Within r²SCAN, Fr2HgO2 (R-3m) is found to have a volume per atom of 36.7 Å3/atom.

Within r²SCAN+rVV10, Nb2Ni3P4 (P-3m1) is found to have a volume per atom of 13.7 Å3/atom.

AgCu2PO4 (P4/n) was studied in r²SCAN+rVV10, where its volume per atom equals 11.6 Å3/atom.

Sb2SiSe7 (P1) was studied in r²SCAN+rVV10, where its volume per atom equals 28.8 Å3/atom.

AuAl5Si4 (Amm2) was studied in r²SCAN, where its volume per atom equals 18.6 Å3/atom.

Within r²SCAN, InBi (indium monobismuthide) (F-43m) is found to have a volume per atom of 38.6 Å3/atom. Measurements on InBi (P4/nmm) find a volume of 29.88 Å³/atom (diffraction).

Within r²SCAN+rVV10, Pt4CuSb3 (R-3m) is found to have a volume per atom of 18.8 Å3/atom.

PdTiO2 (Pmm2) was studied in r²SCAN+U, where its volume per atom equals 12.6 Å3/atom.

BiMnRhSe4 (C2/m) was studied in r²SCAN+rVV10, where its volume per atom equals 21.5 Å3/atom.

YCu3O6 (P31m) was studied in r²SCAN, where its volume per atom equals 10.6 Å3/atom.

Within r²SCAN+U, MgV3O7 (Pnma) is found to have a volume per atom of 12.0 Å3/atom.

NbAuSn2 (P-3) was studied in r²SCAN, where its volume per atom equals 22.2 Å3/atom.

SrFeAsO (P21/m) was studied in r²SCAN, where its volume per atom equals 17.7 Å3/atom.

Bi2SnS5 (P21/m) was studied in r²SCAN+rVV10, where its volume per atom equals 26.9 Å3/atom.

Within r²SCAN, FeOsO4 (P21212) is found to have a volume per atom of 10.4 Å3/atom.

PdGeO4 (P2/m) was studied in r²SCAN, where its volume per atom equals 10.0 Å3/atom.

Within r²SCAN, Mo3Mn (Pm-3n) is found to have a volume per atom of 15.0 Å3/atom.

SrCaAgF5 (Cmcm) was studied in r²SCAN, where its volume per atom equals 14.6 Å3/atom.

Ti4CoIr (I41md) was studied in r²SCAN, where its volume per atom equals 15.4 Å3/atom.

Cu3CdAs4 (I-42m) was studied in r²SCAN+rVV10, where its volume per atom equals 17.0 Å3/atom.

Within r²SCAN+rVV10, CuAgBi (P1) is found to have a volume per atom of 21.4 Å3/atom.

AgSbS2 (P21/c) was studied in r²SCAN, where its volume per atom equals 23.4 Å3/atom. Measurements on AgSbS2 (C2/c) find a volume of 23.17 Å³/atom (diffraction).

PdIn4Bi3Sb (P-43m) was studied in r²SCAN+rVV10, where its volume per atom equals 33.0 Å3/atom.

ZrW2B6 (R-3m) was studied in GGA-PBEsol, where its volume per atom equals 9.4 Å3/atom.